Compound  Space group  Case  Method  Remark  Result  lab value
fluorite-type cobalt disilicide  -  biaxial ε∥ = -1.5%, (001) plane  AM05  -  softest optical mode frequency at q = 0 (negative if unstable) 343.1 cm^-1  -
hexagonal CaH2InN  P-6m2  -  rev-vdW-DF2  -  atomic volume 19.8 Å3/atom  -
rock salt magnesium telluride  -  initial structure: rock salt  r2SCAN+D3(BJ)-ATM  -  Hill shear modulus 35.67 GPa; polycrystalline Young's modulus (Hill) 87.09 GPa; elastic stiffness constant C11 101.1 GPa; elastic stiffness constant C12 27.45 GPa; elastic stiffness constant C44 34.91 GPa  -
monoclinic magnesium cadmium zinc oxide (MgCd2ZnO4)  Pm  applied [100]–[010] shear of +5.4%  GW (G0W0 from PBE)  -  calculated energy band gap 1.29 eV  -
CdI2-type hafnium disulphide  -  -  PBE+D3(BJ)  -  εs 30.1  static permittivity 23.1 (CdI2 type, in the basal plane, 298 K, infrared reflectance)
LuGaAl2O6  R3  -  HSE06@PBE  -  calculated minimum vertical band gap 5.606 eV  -
monoclinic Cu2S3Sc2Se  C2  uniaxially strained by -3% along [100], zero transverse strain  CHGNet 0.3.0 (machine-learned potential)  -  E_strained − E_unstrained 1.210 meV/atom; uniaxial stress (tension positive) -1.078 GPa  -
orthorhombic ordered AlP0.75Sb0.25  Amm2  -  PBE  -  atomic volume 23.0 Å3/atom  -
germanium monosulfide (GeS)  -  sheet, in-plane strain: +2.4%, biaxial  LDA  -  calculated energy band gap 1.74 eV  -
Ba2TiSnO6  P4/mmm  +1.5% biaxial strain in the (110) plane  PBEsol  -  E_strained − E_unstrained 5.494 meV/atom; mean in-plane stress σ∥ (positive = tensile) 4.492 GPa  -
GeSb2Te4  R3m  -  rVV10  -  atomic volume 32.8 Å3/atom  -
trigonal Ca3CoGe5O14  P321  -  r2SCAN  -  maximum local spin moment 2.670 μ_B  -
monoclinic indium gallium oxide (InGaO3)  Cm  -1.6% uniaxial deformation along [001]  r2SCAN  -  calculated energy band gap 1.91 eV  unstrained InGaO3 (β-Ga2O3 type, C2/m): band gap 3.3 eV (approximate)
trigonal Al3AsB3N5  P3m1  -  rev-vdW-DF2  doubtful: the cells may differ in a second way, such as a distortion that only some of them made, so their differences needn't come from the stated change  density ρ 3.438 g cm⁻³; mean nearest-neighbour (NN) spacing 1.722 Å; lattice parameter a 2.873 Å; c 17.45 Å; average distance from the As site to its 3 nearest neighbors 2.127 Å  -
orthorhombic ordered Ge1.5Si1.5N4  Imm2  uniaxially strained by +2.25% along [100], zero transverse strain  PBE+D3(BJ)  -  average electron effective mass 0.37 m0  -
quartz-type aluminium arsenate  -  -0.8% uniaxial deformation along [0001]  PBE  -  atomic volume 14.5 Å3/atom  unstrained AlAsO4 (P3121): volume 13.68 Å³/atom (diffraction)
Sb2Se2Te  -  sheet, in-plane strain: +3%, biaxial  PBE  doubtful  conduction band minimum below the vacuum level 4.78 eV  -
rhombohedral Al3As2InP2  R3m  biaxial ε∥ = -2.25%, (0001) plane  GFN1-xTB (tight binding)  -  E_strained − E_unstrained 9.646 meV/atom; mean in-plane stress σ∥ (positive = tensile) -3.114 GPa  -
cubic PZO  Pm-3m  -  HSE06@PBE  -  calculated energy band gap 3.48 eV  -
rhombohedral yttrium scandium indium nitride (Y2Sc4InN7)  R3m  -  LDA  -  calculated minimum vertical band gap 0.863 eV  -
hexagonal lutetium disilicide  -  biaxial ε∥ = +1%, (0001) plane  MACE-MPA-0 (machine-learned potential)  -  softest optical mode frequency at q = 0 (negative if unstable) 143.6 cm^-1  -
SrHf3O6  P4/mmm  -  MACE-MPA-0 (machine-learned potential)  -  softest optical mode frequency at q = 0 (negative if unstable) -240.1 cm^-1  -
tetragonal rubidium copper aluminum nitride (RbCuAlN2)  P-4m2  -  AM05  -  electronic DOS in a window of about ±0.2 eV centered on the Fermi energy 0.563 states/eV per atom; spin polarization near the Fermi level 22.02 %; maximum local spin moment 0.235 μ_B  -
trigonal AlBGaSb3  P3m1  -  PET-MAD-S 1.6 (machine-learned potential)  -  elastic stiffness constant C44 33.35 GPa  -
monoclinic Ge3Ni2Pd2Si  Pm  biaxial ε∥ = +1%, (001) plane  PBEsol  -  first-shell Pd bond distance (max.) 2.912 Å; strain along the (001) plane normal -1.142 %  -
cubic titania (TiO2)  Fm-3m  lattice parameters set to HfO2 values  HSE06  -  calculated minimum vertical band gap 2.948 eV  unstrained TiO2 (anatase, I41/amd): smallest direct gap 3.5 eV
orthorhombic F5Fe4O3  Amm2  -  SevenNet-l3i5 (machine-learned potential)  -  atomic volume 11.8 Å3/atom  -
KCo2Hg9  P6/mmm  +2% uniaxial strain along [1-100]  PET-OMat-S (machine-learned potential)  -  E_strained − E_unstrained 0.810 meV/atom; uniaxial stress (tension positive) 0.457 GPa  -
HfCo2PdSi4  Pm  -  PW91  -  electronic DOS in a window of about ±0.2 eV centered on the Fermi energy 0.451 states/eV per atom  -
rhombohedral hafnium tantalum carbide (Hf2Ta3C5)  R-3m  biaxial ε∥ = -2%, (0001) plane  PBEsol  -  atomic volume 11.1 Å3/atom  -
trigonal NbS2Se2W  P3m1  under biaxial strain of +3% in the (0001) plane, other dimensions fixed  PBE+D3(BJ)  -  mean nearest-neighbour (NN) spacing 2.500 Å; distance from niobium to the closest atom in its first coordination shell 2.465 Å; first-shell Nb bond distance (max.) 2.604 Å  -
La5YO9  P3m1  -1.5% biaxial strain in the (11-20) plane  PBE  -  strain along the (11-20) plane normal 1.592 %  -